Calculated properties

GW (G0W0 from r²SCAN) predicts that Ca4BiPO [I4mm] has a calculated smallest direct gap of 2.47 eV, a QP renormalization factor Z_VBM of 0.78, a spectral weight of the quasiparticle peak at the CBM of 0.78, a bandgap calculated with spin–orbit coupling (SOC) of 1.90 eV and a calculated lowest direct bandgap including spin-orbit interaction of 2.03 eV.
r2SCAN predicts that SrSn(PO4)2 [#147] has a CBM effective mass of 0.64 m_e.
r²SCAN+rVV10 shifted to the HSE06 gap predicts that C2H5CdN3O5S [#2] has a principal refractive index at 589 nm (axis inclined 52° to c) of 1.52, a refractive index for 589 nm light polarised at an angle of 40° to the a-axis of 1.65 and a principal refractive index at 589 nm (axis inclined 50° to c) of 1.68.
r²SCAN+U gives NaV4O8 [#8] a Curie temperature (Tc) of 123 K, a TMF of 221 K, an asymptotic Curie temperature of 192 K, a magnon bandwidth of 181 meV, a spin stiffness D of 105 meV Å² and a micromagnetic exchange constant of 1.4 pJ/m.
HSE06 gives Nb2Ru3Si2 [#160] a calculated band gap Eg of 0.68 eV.
r²SCAN+rVV10 predicts that ordered Hf0.75Zr0.25S2 [#166] has a me* in the ab plane of 0.48 m_e and an effective mass of electrons along the crystallographic c axis of 0.92 m_e.
r²SCAN+rVV10 gives the 237Np nuclear gamma resonance (NGR) spectrum of Rb3Np2PuS6 [#12] a δIS (Np, rel. to NpAl2) of 21 mm/s.
r2SCAN predicts that Y5O4(SeO3)2Cl3 [C2/m] has an average QTAIM charge of Y of 2.26 e, an average QTAIM charge of Se of 2.14 e, an average QTAIM charge of Cl of -0.78 e and an average QTAIM charge of O of -1.32 e.
r2SCAN predicts that LiAlSi2O6 [P21/c] has a volume per atom of 9.7 Å^3/atom. Measurements on LiAlSi2O6 (C2/c) find a volume of 9.73 Å³/atom (293 K, diffraction).
HSE06 predicts that NiAuF5 [#15] has a calculated band gap Eg of 3.23 eV.
r²SCAN+rVV10 shifted to the HSE06 gap gives CuClF2 [#2] a photon energy at which the direct absorption coefficient reaches 1 μm⁻¹ of 3.54 eV, a calculated E_onset − Eg of 0.53 eV, a photon energy at which the direct absorption coefficient reaches 10 μm⁻¹ of 3.90 eV, a direct absorption coefficient at 589 nm of 0.00 per μm and a theoretical maximum power conversion efficiency of a 0.5 μm thick solar cell from direct absorption of 2.3 %.
r2SCAN gives La4In3Sn [I4/mmm] a La 5d PDOS per atom integrated over occupied states of 2.2, a band center ε_5d − EF of occupied La states of -1.98 eV, a La 4f PDOS per atom integrated over occupied states of 0.1, a band center ε_4f − EF of occupied La states of -1.18 eV, an In 5s PDOS per atom integrated over occupied states of 1.2 and a band center ε_5s − EF of occupied In states of -5.56 eV.
r2SCAN gives NaTbSi2O6 [#14] an energy separation ΔE to the next valence band of 0.00 eV.
r²SCAN+rVV10 gives SbSCl [Pnma] a mh* (∥ c) of 0.55 m_e, a mh* along b of 0.94 m_e and an effective mass of holes in the a direction of 1.3 m_e.
r2SCAN predicts that Zr2ZnGa [#11] has a reflectance at 450 nm of 38 %, a reflectance at 550 nm of 43 %, a reflectance at 633 nm of 44 % and a reflectance at 650 nm of 44 %.
r2SCAN predicts that NiRh2ZnC [#123] has a Re εr at 633 nm wavelength of -4.3 and an imaginary relative permittivity (2nk) at 633 nm of 25.
r2SCAN gives NaGe [C2/c] an electron DOS mass mde of 0.31 m_e, an effective DOS Nc (T = 300 K) of 4.2e+18 cm^-3, an energy offset of the second conduction band from the first of 0.16 eV, an effective mass of holes of 0.74 m_e, a valence band DOS mass of 2.9 m_e and a 300 K effective density of valence-band states NV of 1.3e+20 cm^-3.
r2SCAN predicts that SiC [#136] has a volume per atom of 10.8 Å^3/atom. In experiments on SiC (24-layer polytype, R3m), the volume is 10.37 Å³/atom (diffraction).
r2SCAN gives La2CuAu [Pmc21] an electronic density of states at the Fermi level N(EF) of 0.53 per eV per atom.
r²SCAN+rVV10 gives KAgTeI6 [#149] a Vzz(K) of -0.32 ×10²¹ V/m², a K quadrupolar asymmetry parameter ηQ of 0.00, a modulus of the potassium nuclear quadrupole coupling e²Qq/h of 0.467 MHz, a highest zero-field quadrupole resonance frequency of the K nuclei of 0.234 MHz, a Vzz(Ag) of 0.27 ×10²¹ V/m² and an Ag quadrupolar asymmetry parameter ηQ of 0.00.
r²SCAN+U gives CuCrO2 [#12] a mean atoms-in-molecules (AIM) basin volume for Cu of 14.2 Å3, a mean atoms-in-molecules (AIM) basin volume for Cr of 7.6 Å3 and a mean atoms-in-molecules (AIM) basin volume for O of 10.9 Å3.
r2SCAN predicts that NaThCoH6 [F-43m] has a ΔHf of -0.42 eV/atom.
r2SCAN gives CaMg2Au4Ga [#166] an Au 5d PDOS per atom integrated over occupied states of 9.8, a band center ε_5d − EF of occupied Au states of -5.01 eV, a Ga 4s PDOS per atom integrated over occupied states of 1.5, a band center ε_4s − EF of occupied Ga states of -6.54 eV, a Ga 4p PDOS per atom integrated over occupied states of 2.8 and a band center ε_4p − EF of occupied Ga states of -4.10 eV.
HSE06 predicts that ordered K0.5Li0.5InBr4 [#119] has a calculated band gap Eg of 3.92 eV.